Simulation summary

Li1 Si1 Y1 (P-62m, no. 189); PET-OMat-S (machine-learned potential); volume 20 Å³ per atom
Ca1 Pb2 (P63/mmc, no. 194), -3% biaxial strain parallel to (0001); PBEsol; volume 30 Å³ per atom
Sn3PtSe8 (P-3m1), +0.8% biaxial strain in the (0001) plane; r²SCAN+rVV10; volume 25 Å³ per atom
Ge3 Si2 Sn1 (P3m1, no. 156), -0.5% biaxial strain parallel to (0001); GFN1-xTB (tight binding); volume 24 Å³ per atom
Ag2 Mg1 O4 Si1 (I-4, no. 82); MACE-MPA-0 (machine-learned potential); volume 14 Å³ per atom
As1 B3 In1 N3 (Pmm2, no. 25), at a pressure of 2 GPa; LDA; volume 16 Å³ per atom
Ca2 In2 O5 (Pmm2, no. 25); LDA; volume 15 Å³ per atom
Co3 Fe1 Ni3 Pt1 (P4mm, no. 99), ε_[001] = +1%, uniaxial; EAM (force field); volume 11 Å³ per atom
ordered BaZr0.5Ti0.5O3 (Pmm2, no. 25), +1% biaxial strain parallel to (001); PBE; volume 14 Å³ per atom
BTO (Amm2, no. 38), -1.6% biaxial strain parallel to (001); PET-MAD-S 1.6 (machine-learned potential); volume 13 Å³ per atom [lab value: unstrained BaTiO3 (Amm2): volume 12.87 Å³/atom (diffraction)]
Lu2 Zn17 (R-3m, no. 166), +0.8% biaxial strain parallel to (0001); PBEsol; volume 15 Å³ per atom [lab value: unstrained Lu2 Zn17 (R-3m): volume 15.85 Å³/atom (diffraction)]
Se4 Ta1 V1 (P-6m2, no. 187), -1.6% biaxial strain parallel to (0001); PBE+D3(BJ); volume 19 Å³ per atom
Cl2 Mn3 Na2 P2 (C2/c, no. 15); PBEsol; volume 18 Å³ per atom
ZrWTe8 (P422), -2% biaxial strain in the (110) plane; PBEsol; volume 28 Å³ per atom
LaY3O6 (Cm), +0.8% uniaxial strain along [001]; MACE-MPA-0 (machine-learned potential); volume 15 Å³ per atom
Re1 Se3 Te1 W1 (P3m1, no. 156); rev-vdW-DF2; volume 22 Å³ per atom
C2 Si1 W1 (P3m1, no. 156); PET-OMat-S (machine-learned potential); volume 12 Å³ per atom
L12 Ni3Ge, at a pressure of 4 GPa; PBEsol; volume 11 Å³ per atom
K1 Nb2 O6 Y1 (P4/mmm, no. 123); r2SCAN; volume 13 Å³ per atom
Cu1 La2 Pd1 Si4 (Amm2, no. 38); PBEsol; volume 19 Å³ per atom
Mo2SSe3 (P3m1); GFN1-xTB (tight binding) (remark: doubtful: it relaxed to a cell whose proportions differ from the given one's by over 8%); volume 20 Å³ per atom
ordered Zr0.5Ti0.5O2 (P-3m1, no. 164); SevenNet-0 (machine-learned potential); volume 28 Å³ per atom
silver antimony selenide (P3m1, no. 156); PET-OMat-S+D3(BJ) (machine-learned potential); volume 30 Å³ per atom
antimony (Pm-3m, no. 221); PET-OMAD-S (machine-learned potential); volume 29 Å³ per atom [lab value: volume 31.55 Å³/atom (diffraction)]
orthorhombic NiGe (Pnma); CHGNet 0.3.0 (machine-learned potential); volume 14 Å³ per atom [lab value: volume 13.40 Å³/atom (diffraction)]
D03 Fe3Ga; PBEsol; volume 11 Å³ per atom [lab value: Fe3Ga (Pm-3m): volume 12.45 Å³/atom (diffraction)]
hafnium germanate (P-421m, no. 113); PBE; volume 11 Å³ per atom [lab value: HfGeO4 (I41/a): volume 10.34 Å³/atom (diffraction)]
Br2 In1 P2 V1 (P-6m2, no. 187); PBE+D3(BJ); volume 23 Å³ per atom
In1 N4 Sc2 Y1 (I4/mmm, no. 139); PBE; volume 13 Å³ per atom
In4N3P (P-43m); PET-OMAD-S (machine-learned potential); volume 18 Å³ per atom
YbScSi2 (Amm2), -0.75% biaxial strain in the (100) plane; PBE; volume 20 Å³ per atom
HgTe (P63mc); r2SCAN; volume 36 Å³ per atom [lab value: HgTe (F-43m): volume 33.85 Å³/atom (diffraction)]